- Ti8Sb (space group I4/mmm): r²SCAN cell volume per atom 17.6 Å³ per atom
- AlCr8Nb3 (space group R3m): r²SCAN cell volume per atom 13.5 Å³ per atom
- V5Mg8O16 (space group P1): r²SCAN cell volume per atom 10.1 Å³ per atom
- USbAs (space group P4/nmm): r2SCAN+rVV10 cell volume per atom 24.4 Å³ per atom; vs experimental value: volume 24.32 Å³/atom (diffraction)